How well do first-principles methods describe cubic antiperovskite Ca3SnO?

Lattice constant a. Calculations give 4.848 Å with DFT (PBE), 4.826 Å with DFT (r2SCAN), 4.832 Å with hybrid DFT (HSE06) and 4.779 Å with DFT (PBEsol). In the lab it is 4.834 Å (antiperovskite), 4.83 Å (cubic antiperovskite) and 4.827 Å (single crystal, 295 K, single-crystal X-ray diffraction).

Volume. Calculations give 22.24 Å³/atom with r²SCAN-L, 20.84 Å³/atom with DFT (LDA), 22.98 Å³/atom with MS1, 21.87 Å³/atom with WC, 21.84 Å³/atom with DFT (PBEsol), 22.55 Å³/atom with PBE0, 22 Å³/atom with AM05+SOC, 22.73 Å³/atom with DFT (PBE), 22.35 Å³/atom with AFQMC on the volume (with the RPA's size correction and r²SCAN's curve), 22.29 Å³/atom with CAM-B3LYP, 22.5 Å³/atom with hybrid DFT (HSE06), 21.97 Å³/atom with AM05, 20.84 Å³/atom with PBEsol+D3(BJ) and 22.35 Å³/atom with DFT (r2SCAN). In the lab it is 22.59 Å³/atom (diffraction).